Simulation summary

- PdCo [No. 166], external pressure of 3 GPa: DFT-LDA magnetization M 1.08 μB/atom; vs measured: PdCo (Fm-3m) at ambient pressure: saturation moment per atom = 1.16 μB (extrapolated to 0 K and infinite field, magnetic induction)
- half-Heusler BiCoZr: GGA-PBE unit cell dimension a 6.223 angstrom, density ρ 9.896 g cm⁻³, average nearest-neighbor distance ⟨d_NN⟩ 2.695 angstrom; vs measured: a = 6.174 Å (polycrystal, X-ray diffraction)